Simulation summary

Crystal & Space group & System & measured & Method & Remark & Result \\
\hline
HfIr3H & R3m & - & - & DFT (r2SCAN) & - & bulk modulus B 283 GPa \\
N2 Rb1 Tc1 & No. 64 & spin-orbit: if heavy & - & r2SCAN with the coupling to phonons & - & Sommerfeld constant from r2SCAN with any spin-orbit coupling correction included 1.75 mJ/(mol K²) \\
Li₂CN₂ (lithium cyanamide) & No. 139 & - & highest zone-centre phonon 2035 cm⁻¹ (powder, diffuse-reflectance FTIR) & DFT (r2SCAN) & without LO-TO splitting & maximum zone-center phonon frequency (no LO-TO splitting) 2061 cm⁻¹ \\
Po3 Se4 & No. 15 & - & - & r2SCAN+rVV10 & - & spin polarization of the current (negative for minority spin) 0.00 %; root-mean-square Fermi speed ⟨v_F²⟩^(1/2) 6.19 10⁵ m/s; smallest principal value of the plasma frequency tensor 2.65 eV; product of bulk resistivity and electron mean free path 22.9 10⁻¹⁶ Ω m²; product of bulk resistivity and mean free path along the most favourable axis 15.9 10⁻¹⁶ Ω m²; resistivity × electron MFP, worst axis 40.1 10⁻¹⁶ Ω m² \\
Al1 Ga1 In2 Se4 & No. 156 & - & - & DFT (r2SCAN) & - & density 4.74 g/cm3; energy relative to the most stable decomposition products 69 meV atom⁻¹; cohesive energy of the solid 3.37 eV atom⁻¹ \\
Mn2NiAl2B2 & P2/m & double counting: fixed, bands: r2scan, kelvin: 600 & - & r2SCAN+DMFT at 600 K with a fixed double counting & - & relative resistivity variation (assumed scattering rate 1/τ → 0.1/τ) 49 % \\
GaMoF6 & R-3 & - & - & r2SCAN+U+rVV10 & the magnetic order is undecided & total magnetic moment per atom 0.00 μ_B/atom \\
(SF₃)(BF₄) (trifluorosulfonium tetrafluoroborate) & No. 147 & - & - & BSE on r2SCAN & - & X-ray linear dichroism (XLD) at the sulfur K edge 2.18 Mb; BSE depth of the lowest-energy S K-edge XAS peak below the CBM 7.8 eV \\
Ag1 Ca4 Pd3 & No. 229 & - & - & DFT (r2SCAN) & - & total magnetic moment per atom 0.00 μ_B/atom \\
Na1 Ni2 O4 & No. 74 & - & - & r2SCAN+U & - & volume per atom 10.3 Å³/atom \\
Ga4 Si1 Te4(110) surface & No. 82 & - & - & DFT (r2SCAN) & - & E_vac − E_VBM 5.33 eV \\
Sc1 Zr1 & No. 187 & - & - & r2SCAN, from the Fermi surface & - & direction-averaged plasma frequency 3.32 eV \\
Ni1 Os1 Te4 & No. 14 & - & - & DFT-PBEsol & - & bulk modulus B 108 GPa \\
cubic barium zirconate & - & wavelength: 243, thickness: 2000, diameter: 80, bias: 5, gap: HSE06, bands: semilocal & - & AMSET (on r2SCAN's bands) & - & μ_n (photodiode) 44.8 cm2/V·s; mobility μ_p of holes in the photodiode material 6.9 cm2/V·s \\
Al6 N7 Sc1 & No. 173 & - & - & DFT (r2SCAN) & - & high-frequency relative permittivity 4.57; wavenumber of the lowest optical phonon at the Γ point 204 cm⁻¹; highest phonon frequency at Γ with the non-analytical term correction 892 cm⁻¹; mean polar phonon frequency 549 cm⁻¹ \\
Fe2 Mo2 Si5 V2 & No. 72 & - & - & DFT-PBEsol & - & calculated bandgap 0.00 eV \\
Al3 Mg1 P5 Si1 & No. 20 & - & - & hybrid DFT (HSE06) & - & calculated smallest valence-to-conduction band separation at the same k-point 2.40 eV \\
B1 Li1 Se2 & No. 122 & temperature: 300, grain: 20 & - & r2SCAN+rVV10 & - & lattice thermal conductivity along [001] at 300 K obtained by solving the BTE with r2SCAN force constants 11.32 W m-1 K-1 \\
Ga1 In3 P4 & No. 31 & bands: hse06, direction: fastest, kelvin: 300, field: 100, length: 50 & - & ensemble Monte Carlo (on r2SCAN's valleys corrected by HSE06) & - & maximum of the electron velocity–field curve 1.97 10⁷ cm/s; E-field to attain 90% of max. electron velocity 9.1 kV/cm; relative decrease in electron velocity between the peak-velocity field and twice that field 16 %; electron drift velocity at 100 kV/cm 0.97 10⁷ cm/s; ensemble-averaged electron energy at a field strength of 100 kV/cm 0.645 eV; average electron velocity over the first 50 nm at 100 kV/cm 4.40 10⁷ cm/s \\
O8 Sn3 Zr1 & No. 71 & - & - & DFT (r2SCAN) & - & bulk modulus B 208 GPa \\
In1 Li1 Pd1 Ti1 & No. 216 & temperature: 600, bands: hse06, carriers: holes, doping: 19 & - & r2SCAN's bands fitted to HSE06's (with spin-orbit coupling) & - & SOC-included HSE06 gap of the input bands 0.82 eV \\
Bi1 In2 K2 Sb1 & No. 129 & - & - & DFT-PBEsol & - & total magnetic moment per atom 0.00 μ_B/atom \\
Hf1 Mg1 Os4 Sc4 & No. 83 & - & - & DFT (r2SCAN) & - & total magnetic moment per atom 0.00 μ_B/atom \\
S1 Sc2 Se1 & No. 160 & - & - & Boltzmann transport in two models of scattering (r2SCAN's bands fitted to HSE06's, with spin-orbit coupling) & - & dual-sign Seebeck coefficient at 300 K -3 uV/K \\
Fe1 Mn1 Si2(111) surface & No. 225 & - & - & DFT (r2SCAN) & - & vacuum work function 3.88 eV \\
rutile-type ruthenium dioxide & - & - & - & DFT (r2SCAN) & - & total magnetic moment per atom 0.00 μ_B/atom \\
Mg2BeTeSe2 & P3m1 & - & - & r2SCAN+rVV10 & - & bulk modulus B 53 GPa \\
Cs3 Mo1 Nb3 Te8 & No. 194 & - & - & r2SCAN+rVV10 with independent particles and HSE06's gap, where absorption reaches 1 per μm & 0.42 eV above the gap & threshold energy hν for an absorption coefficient of 1 per micron 1.34 eV \\
Co5 P1 Si9 & No. 160 & - & - & DFT (r2SCAN) & - & ΔH_f -0.39 eV atom⁻¹ \\
Ba2ZnSe3 & Pnma & (101) surface & - & r2SCAN+rVV10 & - & γ_surf 0.61 J/m² \\
In1 N1 Sc2 & No. 194 & - & - & DFT (r2SCAN) & - & bulk modulus B 109 GPa \\
In4Sn3 & R-3m & - & - & DFT (r2SCAN) & - & density 7.16 g/cm3; cohesive energy of the solid 2.69 eV atom⁻¹; N(E_F) 0.49 per eV per atom \\